Simulation summary

- V5Fe in P4/mmm: r2SCAN mean atomic volume 12.6 A^3/atom
- delafossite CuScO2 in R-3m, No. 166, uniaxially strained by -3.6% along [0001]: PBEsol mean atomic volume 12.5 A^3/atom [experiment: unstrained CuScO2 (R-3m): volume = 12.75 Å³/atom (diffraction)]
- NaCaLaH6 in P3: vdW-DF mean atomic volume 13.2 A^3/atom
- AlIn3AsP3 in Pmm2, No. 25: MACE-MPA-0 (machine-learned potential) mean atomic volume 25.7 A^3/atom
- BiSbTe3 in P21/m, No. 11: MACE-MPA-0 (machine-learned potential) mean atomic volume 37.0 A^3/atom
- Cs2GeP2 in Ibam, No. 72, (100)-plane biaxial strain: -2.4%: PBEsol mean atomic volume 32.2 A^3/atom
- ordered KBr0.2I0.8 in I4/mmm, No. 139: r2SCAN mean atomic volume 43.0 A^3/atom
- CuLaBaO4 in I4mm, No. 107: LDA mean atomic volume 13.4 A^3/atom
- Sc2InGaN4 in P2/m: HSE06 mean atomic volume 11.2 A^3/atom
- LiK2As in R3m, No. 160: r2SCAN (remark: doubtful: two programs disagree under PBEsol) mean atomic volume 29.4 A^3/atom
- Ir3Rb2CsS6 in Cm, No. 8: PET-MAD-S 1.6 (machine-learned potential) mean atomic volume 21.7 A^3/atom
- CdPtSn2O6 in Cmmm, +0.75% uniaxial strain along [001]: PBEsol mean atomic volume 12.6 A^3/atom